{"compound": "Ta", "space_group": "Fm-3m", "method": "WC", "computed bandgap [eV]": 0.0, "experimental value": "Ta (Im-3m): band gap 0 eV (a metal, no gap)"}
{"compound": "W2VSe4Te2", "space_group": "P3m1", "system": "-2% biaxial strain in the (0001) plane", "method": "rVV10", "a [Å]": 3.356, "c-axis lattice parameter [Å]": 21.00, "mass density [g/cm^3]": 8.024, "average nearest-neighbor distance [Å]": 2.614, "shortest center-to-vertex distance in the V coordination polyhedron [Å]": 2.693, "longest center-to-vertex distance in the V coordination polyhedron [Å]": 2.696}
{"compound": "Hf3Rh5", "space_group": "Pbam", "method": "BLYP", "enthalpy of formation [eV/atom]": -0.9}
{"compound": "CoPt3", "space_group": "Pm-3m", "system": "-0.75% strain applied along the [110] axis", "method": "MACE-MPA-0 (machine-learned potential)", "cell volume per atom [Å³/atom]": 15, "experimental value": "unstrained CoPt3 (Pm-3m): volume 14.06 Å³/atom (diffraction)"}
{"compound": "W2GaC", "space_group": "R3m", "method": "PBEsol", "Debye temperature from elastic constants [K]": 358.9}
{"compound": "Cs2BaCdAs2", "space_group": "I4mm", "method": "PBEsol", "ΔE relative to the P-4m2 configuration [meV/atom]": 16.59}
{"compound": "beta-MoB", "system": "-0.8% strain applied along the [010] axis", "method": "MVS", "remark": "doubtful: the k-mesh, or the interpolation on it, may be too coarse", "DOS near EF (about ±0.2 eV) [states/eV per atom]": 0.439, "average vF [10⁵ m/s]": 5.852}
{"compound": "RuAgCo", "space_group": "Pmm2", "method": "r2SCAN", "magnetic moment [Bohr magnetons per atom]": 0.8}